Calculated properties

At the GFN1-xTB (tight binding) level, In4NPAs2 (space group #38) (remark: without LO-TO splitting) shows a top optical phonon of 373 cm-1. According to r²SCAN-L, Ti2WAl (space group P4/mmm) has an energy of formation of -0.29 eV/atom. At the PBEsol+SOC level, Hf2VSe4Te2 (space group #156) shows a density of states within about 0.2 eV of the Fermi level of 0.411 states/eV per atom, a largest spin moment on one atom of 1.371 μB and a largest orbital moment on one atom, in size of 0.029 μB. According to DFT-r2SCAN, TaNbAg (space group #129) has a density of states within about 0.2 eV of the Fermi level of 0.598 states/eV per atom, a Drude plasma energy (mean over directions) of 4.724 eV, a Drude plasma energy (in the basal plane) of 4.841 eV, a Drude plasma energy (along c) of 4.480 eV, a resistivity times mean free path, ρλ (mean over directions) of 11.90 10⁻¹⁶ Ω m² and a resistivity times mean free path, ρλ (in the basal plane) of 11.03 10⁻¹⁶ Ω m². At the DFT-PBEsol level, α-VIr (space group Cmmm) (-1.5% uniaxial strain along [100]) shows a lowest optical phonon at the zone centre (negative if imaginary) of 121.9 cm⁻¹. According to DFT-r2SCAN, RuAl2 (space group Fddd) (-1% biaxial strain in the (001) plane) has an energy relative to the unstrained cell of 3.444 meV/atom and a mean in-plane stress, positive in tension of -4.113 GPa. According to PET-OMAD-S (machine-learned potential), Ag2AlGaSSe3 (space group #1) has an energy of formation of -0.52 eV/atom. At the mTASK level, Hg6S5Se (space group #12) shows a density of states within about 0.4 eV of the Fermi level of 0.360 states/eV per atom. According to r²SCAN+rVV10, ZnAt2 (space group #164) has a hole mass (harmonic mean over directions) of 0.460 m_e. At the WC level, Ti3TaZn2 (space group #164) shows a density of states within about 0.2 eV of the Fermi level of 1.252 states/eV per atom. At the HSEsol level, PdCd (space group #221) (on the lattice of PdIn) shows a density of states within about 0.2 eV of the Fermi level of 0.343 states/eV per atom. At the DFT-PBEsol level, Na2Ag2Br3I (space group #123) shows a transverse speed of sound in a polycrystal of 1.513 km/s and an elastic Debye temperature of 172.1 K. At the DFT-HSE06 level, silicon (space group #12) shows a volume of 20.9 Å³/atom. In experiments on Si (Fd-3m), the volume is 20.02 Å³/atom (diffraction). According to DFT-PBEsol, TaPd6Al (space group #123) has an elastic constant C33 of 304.4 GPa, an elastic constant C44 of 120.0 GPa, a Poisson's ratio (Hill average) of 0.296, a longitudinal speed of sound in a polycrystal of 5.357 km/s, a transverse speed of sound in a polycrystal of 2.885 km/s and an elastic Debye temperature of 392.3 K. According to DFT-r2SCAN, WTaAl10 (space group #149) has a phonon-limited resistivity at 300 K of 16.1 μΩ cm. At the DFT-r2SCAN level, MgSiPAs (space group Cc) shows a static permittivity of 10.5. At the PBE0 level, chalcopyrite zinc tin arsenide (space group #122) shows a calculated band gap of 1.29 eV. In experiments on it, the band gap is 0.7 eV. According to DFT (LDA), Sc4InN5 (space group #87) has a hole mass (harmonic mean over directions) of 0.436 m_e. According to HISS, CuAl (space group #221) (+2.4% biaxial strain in the (001) plane, other dimensions held) (remark: without LO-TO splitting) has a top optical phonon of 225 cm-1. According to DFT-HSE06, Al2BP3 (space group P3m1) (at 4.5 GPa) has a calculated smallest direct gap of 2.266 eV. At the HSEsol level, YAu2Ga3 (space group P6/mmm) (on the lattice of YRh2Ga3) shows a density of states within about 0.2 eV of the Fermi level of 0.233 states/eV per atom. At the DFT-PBEsol level, Cd2PbS3 (space group #186) shows a volume of 27.6 Å³/atom. According to HSE06+D3(BJ), IrTeCl (space group #156) has a volume of 22.2 Å³/atom. According to DFT-PBEsol, Lu4Se5S (space group P-1) (remark: doubtful) has a static permittivity of 19.5.